| formula | symmetry | experimental value | method | cell volume per atom [Å³/atom] |
|---|---|---|---|---|
| BeMgCd2Te3Se | Cm | - | AM05 | 29.3 |
| molybdenum | Fddd | Mo (Im-3m): volume = 15.58 Å³/atom (diffraction) | GGA-PBEsol | 15.6 |